ZnAlPSe (space group Pmn21), temperature: 300; r²SCAN+rVV10; lattice thermal conductivity along the most conductive direction at 300 K (BTE, r2SCAN) 18.43 W m⁻¹ K⁻¹; isotropic average of the lattice thermal conductivity tensor at 300 K without isotopic disorder (phonon Boltzmann equation, r2SCAN meta-GGA) 16.65 W m⁻¹ K⁻¹; 4ph scattering rate Γ_4ph normalised by the total rate for heat-carrying modes at 300 K (BTE with r2SCAN force constants) 9.5 %; mean free path above which phonons carry half of the heat at 300 K (Boltzmann transport, r²SCAN) 206.7 nm; r2SCAN phonon thermal conductivity in the a direction at 300 K from Boltzmann transport theory 18.43 W m⁻¹ K⁻¹; b-axis κl at T = 300 K obtained by solving the BTE with the r²SCAN functional 13.97 W m⁻¹ K⁻¹
Mg₄VO₅ (space group I4/m); HSE06; calculated minimum direct energy gap 3.25 eV
AcVO4 (space group I41/amd), (100) surface; r²SCAN+rVV10; surface formation energy 0.63 J m⁻²
ScCo2Si2 (space group I4/mmm); r2SCAN; heat of formation -0.72 eV/atom
Ba3(BO3)As (space group P63/mmc), temperature: 300; Boltzmann equation in the hybrid HSE06; average κL at 300 K (HSE06, BTE) 1.43 W m⁻¹ K⁻¹; lowest directional lattice thermal conductivity at 300 K from the Boltzmann transport equation with HSE06 1.18 W m⁻¹ K⁻¹; ratio of maximum to minimum directional lattice thermal conductivity at 300 K from the Boltzmann transport equation with HSE06 1.32; average phonon linewidth-to-frequency ratio at 300 K from the Boltzmann transport equation with HSE06 4.35 %; wave-like tunneling fraction of κL at 300 K from the Boltzmann transport equation with HSE06 9.93 %
CaTi₃Bi₄ (space group Fmmm); Eliashberg theory (on r²SCAN's linear response, with PBEsol's spin-orbit correction); linear specific heat coefficient γel (r2SCAN, incl. any SOC correction) 9.87 mJ/(mol K²); superconducting transition temperature from anisotropic Eliashberg theory in r2SCAN, including any correction for spin-orbit coupling 0.0 K; EPC constant λ 0.29; superconducting critical temperature Tc from the isotropic Eliashberg equations 0.0 K; r2SCAN λ⟨ω²⟩ with spin-orbit correction where applied 111 meV²; α²F-weighted log-average phonon energy from r2SCAN, including any correction for SOC 15.2 meV
rhombohedral arsenic tritelluride; r²SCAN+rVV10; K0 34 GPa; vs lab value: bulk modulus = 37 GPa (295 K, synchrotron powder XRD in a diamond anvil cell)
magnesite (magnesium carbonate) (space group R-3c), (10-14) surface plane; r²SCAN+rVV10; VBM depth below vacuum 7.11 eV
Mg₃TcN₄ (space group Pmn2₁); r2SCAN; crystal density 3.70 g/cm³; energy relative to the most stable decomposition products 4 meV per atom; E_coh 4.55 eV/atom; density of states at the Fermi energy 0.30 per eV per atom
telluronevskite (Bi₃TeSe₂); HSE06, intrinsic part, bands filled at 300 K; spin-Hall conductivity (SHC) at the HSE06 level 105 ħ/e S/cm; SHC for spin along the spin-current direction (HSE06) 151 ħ/e S/cm
Ti₃GeO (space group Cmcm), spin-orbit: if heavy; r²SCAN with the coupling to phonons; linear specific heat coefficient γel (r2SCAN, incl. any SOC correction) 8.20 mJ/(mol K²)
LaGaTe₂ (space group P2₁/m); HSE06; net spin moment 0.00 μB per atom
SrPtSi (space group P2₁3); r2SCAN; cell volume per atom 23.0 Å³ per atom
AgCd₂AlSe₂S₂ (space group Cm); r²SCAN+rVV10; K0 53 GPa
russellite BWO, (110) surface plane; r2SCAN (remark: perhaps lowered by a distortion); surface formation energy 0.67 J m⁻²
Be₂TeSe (space group P-4m2); G0W0 from r²SCAN, with spin-orbit coupling where it matters, at 300 K; DOS mass of holes mdh from G0W0 quasiparticle bands 0.37 m_0
ScHf₃ (space group Cmcm), (111) surface plane; r2SCAN; E_vac − EF 3.27 eV
wolframite indium niobate; HSE06+D3; calculated minimum direct energy gap 5.10 eV; crystal density 6.38 g/cm³; energy relative to the most stable decomposition products -63 meV per atom
Mg2CdZn2Se5 (space group Imm2); r²SCAN+rVV10; calculated minimum direct energy gap 1.96 eV
Ag5GaSn (space group C2/c); r2SCAN; cell volume per atom 18.3 Å³ per atom
Sc₃Se₄ (space group Cmmm); r2SCAN; r2SCAN electron-phonon resistivity at 300 K in the lowest-resistivity direction, including any SOC correction 27.19 uOhm cm
LiIn₅S₈ (space group F-43m); HSE06; heat of formation -0.80 eV/atom
AgCdAlTe3 (space group Cc); r²SCANh; net spin moment 0.00 μB per atom
K₃AuSi₄ (space group Pmmn); r2SCAN; net spin moment 0.00 μB per atom
BeRh₂O₄ (space group Pnma), (101) surface plane; r2SCAN; surface formation energy 2.05 J m⁻²
kotoite-type manganese orthoborate; Boltzmann equation in r²SCAN (remark: without scattering by spins); ratio of largest to smallest principal lattice thermal conductivity at 300 K from the phonon Boltzmann equation at the r²SCAN level 1.12; r2SCAN BTE phonon thermal conductivity κph in the direction of poorest heat conduction at 300 K 3.48 W m⁻¹ K⁻¹; lattice thermal conductivity (κxx + κyy + κzz)/3 at 300 K in r2SCAN 3.74 W m⁻¹ K⁻¹
Sr₂Pd₂Cd (space group Immm), spin-orbit: if heavy; r2SCAN; 300 K resistivity of 8-nm-wide square nanowires from r2SCAN, corrected for spin-orbit interaction where applicable 18.1 uOhm cm
VB₂O₄ (space group C2/c), temperature: 300; HSE06; Γ_4ph/Γ_total of heat-carrying modes (300 K, BTE, HSE06) 2.3 %; κ-weighted median phonon MFP (HSE06, BTE, 300 K) 82.4 nm
Sr2ZnO3 (space group C2/c); r2SCAN; electronic contribution to the dielectric constant from r2SCAN 3.69
GaSiO3 (space group P-31m); r²SCANh; calculated minimum direct energy gap 5.46 eV; calculated energy gap including spin-orbit interaction 5.47 eV; crystal density 4.27 g/cm³; energy relative to the most stable decomposition products 56 meV per atom
potassium tritelluride (space group Cmc2₁), (010) surface plane; r²SCAN+rVV10; surface formation energy 0.29 J m⁻²
Fe7Ti5O18 (space group P1); HSE06; frequency of the highest optical mode at Γ calculated with the HSE06 hybrid functional, neglecting LO–TO splitting 728 cm⁻¹; HSE06-calculated scattering efficiency S of the strongest Raman band above 50 cm⁻¹ 11062.2 10⁻⁹ per cm and steradian; total Raman scattering efficiency above 50 cm⁻¹ (HSE06, LO modes excluded) 61175.2 10⁻⁹ per cm and steradian; HSE06 area fraction of the strongest peak in the Raman spectrum 18 %; frequency of the highest-intensity Raman-active mode at the HSE06 level 113 cm⁻¹